Compound & Space group & System & Functional & Remark & Calculated energy band gap [eV] & experimental value \\
\hline
Ba$_{2}$LaSbO$_{6}$ & R$\bar{3}$, #148 & - & DFT-PBEsol & - & 4.07 & - \\
C8H8Sb2Se2 & C2/c & at 3 GPa & HSE06+D3(BJ) & - & 0.00 & - \\
Sr$_{3}$Ca$_{3}$HfO$_{8}$ (strontium calcium hafnium oxide) & C2/m, #12 & uniaxial ε_[001] = +2%, ε$_{⊥}$ = 0 & DFT-PBEsol & - & 3.76 & - \\
Cs$_{3}$RhF$_{6}$ (cesium rhodium fluoride) & C2/m, #12 & -2% uniaxial strain parallel to [010] & B3PW91 & - & 4.78 & - \\
La2Si2O7 & C2/m & - & DFT-HSE06 & - & 6.27 & - \\
O1-nickel dioxide & P$\bar{3}$m1, #164 & P$\bar{3}$m1 symmetry prior to optimization & PBEsol+DMFT & - & 0.94 & - \\
rubidium germanium chloride (RbGeCl$_{3}$) & R$\bar{3}$, #148 & - & GW (G₀W₀@r2SCAN) & - & 6.86 & RbGeCl3 (P21/m): optical gap = 3.9 eV (powder, UV-visible absorption edge) \\
Ag2SiSeTe2 & Cmc21 & +0.8% biaxial strain in the (100) plane & DFT-PBEsol & doubtful: the gap is so narrow that the bands may be crossed or inverted & 0.14 & - \\